crystal & symmetry & functional & result & expt. \\
\hline
Sm2CoHfO6 & P21/c & r²SCAN+U+rVV10 & formation energy -3.4 eV atom⁻¹ & - \\
GaS & R3m, No. 160 & rev-vdW-DF2 & calculated band gap E$_g$ 1.4 eV & GaS (3-layer polytype, R3m): band gap = 2.53 eV (nanostructure, optical) \\